Calculations on Ga4CoRu3La2 (P-4m2) with PET-OMat-S (machine-learned potential) (remark: without LO-TO splitting) yield an ω_max(Γ) of 272 cm⁻¹. With GW (G0W0 from PBEsol), we obtain for GaRhLi2 (F-43m) (biaxially strained by +2.4% in the (001) plane) a calculated band gap of 0.00 eV. With SevenNet-0 (machine-learned potential), we obtain for Nb3Zr3Ge2Si (P-62m) a formation energy from the elements of -0.50 eV atom⁻¹. Calculations on HgCdMg2Te4 (I-4) (+3% equibiaxial strain in (001), other strain components zero) with HSE yield a calculated band gap of 1.65 eV. Calculations on In2Sr4C (I41/amd) with r²SCAN yield a density of 4.375 g/cm^3, a mean nearest-neighbour distance of 2.861 angstrom, a lattice constant a of 5.296 angstrom, a c lattice constant of 32.05 angstrom and a mean distance between the carbon site and the 6 closest atoms of 2.655 angstrom. With r²SCAN, we obtain for YAlO2S (P4mm) (-3.6% biaxial strain in the (001) plane) a median energy of optical transitions of 8.560 eV, a total energy per atom referenced to zero strain of 42.53 meV per atom and a ⟨σ∥⟩ (tension positive) of -13.56 GPa. Calculations on Ti3STe5 (P3m1) (+3% equibiaxial strain in (0001), other strain components zero) with r2SCAN+D3(BJ) yield a mean nearest-neighbour distance of 2.711 angstrom, a shortest bond length from Te to its first coordination sphere of 2.773 angstrom and a first-shell Te bond distance (max.) of 2.836 angstrom. With PBE0, we obtain for Pb3Cd2O8 (C2/m) a calculated direct band gap of 2.096 eV. Calculations on brownmillerite-type In2Sr2O5 (under uniaxial strain of -1% in the [010] direction) with HSE yield a lattice constant a of 15.92 angstrom, a lattice constant b of 6.012 angstrom, a c lattice constant of 5.858 angstrom, a density of 5.743 g/cm^3, a mean nearest-neighbour distance of 2.159 angstrom and a shortest bond length from In to its first coordination sphere of 2.022 angstrom. In experiments on In2Sr2O5 (Ima2), a = 15.84, b = 6.049, c = 5.81 Å (diffraction, on the paper's own axes). With optB88-vdW, we obtain for Ni2Sc7Te2 (Imm2) a DOS within ~0.4 eV of EF of 0.970 states/eV per atom. With vdW-DF3-opt1, we obtain for Hg3Pb3S2Te4 (P3m1) a V/N of 36.3 Å3/atom. With r2SCAN+D3(BJ), we obtain for lanthanum dititanate (P21) an average electron effective mass of 1.51 m_e. With MS-PBEl, we obtain for ScRh4Al3 (Pmmm) a DOS within ~0.2 eV of EF of 0.260 states/eV per atom. Calculations on Ga2Ti2Fe (P4/mbm) with r²SCAN (remark: doubtful) yield a DOS within ~0.2 eV of EF of 0.587 states/eV per atom, a spin polarisation near the Fermi level of 9.91 % and a highest spin magnetic moment among all atomic sites of 2.686 μ_B. Calculations on Mg2ZnTi (P4/mmm) with GGA-PBEsol yield a V/N of 17.5 Å3/atom. With HSE, we obtain for Fe3Ge (Pm-3m) a DOS within ~0.2 eV of EF of 0.232 states/eV per atom, a spin polarisation near the Fermi level of -1.75 % and a highest spin magnetic moment among all atomic sites of 2.817 μ_B. In experiments on it, the ordered moment is 2.2 μB (for Fe, magnetization and Mossbauer spectroscopy).